Computed values

With PBE, we obtain for In2SeS (Pmn21) (at 4 GPa) a volume of 23.4 Å³/atom.
With PBE, we obtain for Mg7ZnO8 (P2/m) (+3% (010) biaxial strain, out-of-plane dimension fixed) a calculated smallest direct gap of 3.145 eV.
Calculations on HfCrN2 (P-6m2) with PBE yield a magnetic moment of 0.45 μB/atom.
With revPBE+D3(BJ), we obtain for a 2D slab of InSbSTe2 (remark: doubtful) an electron affinity of 4.11 eV.
Calculations on 10H-ZnS (P63mc) (started as P63mc) with HSE06 yield a calculated band gap of 3.41 eV. Experimentally, ZnS (phase not stated) has a band gap of 3.8 eV (direct).
Calculations on Mg2PbSe2S (Cmc2_1) with r2SCAN yield a volume of 28.5 Å³/atom.
With PBE, we obtain for CsBa2Br5 (I4/mcm) (keeping the CsPb2Br5 lattice) a mean distance to the nearest neighbour of 3.253 Å and a mean distance from the Ba site to its 8 nearest neighbours of 3.282 Å.
Calculations on GeSiN2O (P21) (+0.75% biaxial strain in the (100) plane) with HSE06@PBE yield a calculated smallest direct gap of 5.069 eV.
With PBE, we obtain for GaN (biaxially strained by +0.75% in the (0001) plane) an energy relative to the unstrained cell of 1.478 meV/atom and a mean in-plane stress, positive in tension of 2.569 GPa.
Calculations on inverse perovskite Ca3PbO with vdW-DF-cx yield a formation energy of -1.77 eV/atom.
Calculations on Ga3AlO6 (Cm) (biaxially strained by -0.5% in the (100) plane) with RPBE yield a calculated band gap of 2.56 eV. Experiment gives Al0.5Ga1.5O3 (alloy, monoclinic beta, C2/m) a band gap of 5.15 eV (film, XPS energy loss onset).
With PBE, we obtain for Pb2HfTiO6 (P4/mmm) (remark: doubtful: it includes the strain energy of another functional's geometry) a formation energy of -2.42 eV/atom.
Calculations on LiIn (R-3m) with MACE-MPA-0 (machine-learned potential) yield a volume of 21.7 Å³/atom. Measurements on LiIn (Fd-3m) find a volume of 19.53 Å³/atom (diffraction).
Calculations on Sb6C5O5 (Cm) with r2SCAN yield an electron effective mass of 0.39 m_e.
With PBE, we obtain for TiMoIr3Co3 (P-4m2) a density of states within about 0.2 eV of the Fermi level of 0.701 states/eV per atom.
With PET-OMat-S+D3(BJ) (machine-learned potential), we obtain for Ga2S3 (P-3m1) a volume of 18.7 Å³/atom. As measured, Ga2S3 (Cc) has a volume of 21.34 Å³/atom (294 K, diffraction).
Calculations on SrTiO3 (R3m) with MACE-MPA-0+D3(BJ) (machine-learned potential) yield an elastic Debye temperature of 559.7 K. In experiments on SrTiO3 (Pm-3m), the Debye temperature is 433 K (oxygen-deficient, n-type).
Calculations on cubic perovskite LaFeO3 (under an applied pressure of 5 GPa) with PBEsol+U (remark: doubtful) yield a largest spin moment on one atom of 4.352 μB. Measurements on LaFeO3 (orthorhombic perovskite, Pnma) at ambient pressure find an ordered moment of 4.6 μB (for Fe).
With r2SCAN, we obtain for SnSiC2 (P3m1) a density of states within about 0.4 eV of the Fermi level of 0.151 states/eV per atom.
Calculations on La3In4Ge (I4/mcm) (biaxially strained by +0.75% in the (110) plane) with PBEsol yield a density of states within about 0.4 eV of the Fermi level of 0.625 states/eV per atom, an energy relative to the unstrained cell of 0.550 meV/atom and a mean in-plane stress, positive in tension of 0.411 GPa.
Calculations on PbSnAs2 (R3m) with PBE+D3 yield a calculated smallest direct gap of 0.329 eV.
Calculations on ZrMoS4 (P-6m2) with PBE+D3(BJ) yield a lattice constant a of 3.336 Å, a lattice constant c of 12.02 Å, a density of 4.521 g/cm³, a mean distance to the nearest neighbour of 2.484 Å, a shortest distance from Zr to its first shell of neighbours of 2.524 Å and a longest distance from Zr to its first shell of neighbours of 2.524 Å.
With rVV10, we obtain for MoWSe4 (P-6m2) a volume of 21.4 Å³/atom.
Calculations on Y2Sc3AlN6 (Cm) with WC yield a calculated band gap of 0.24 eV.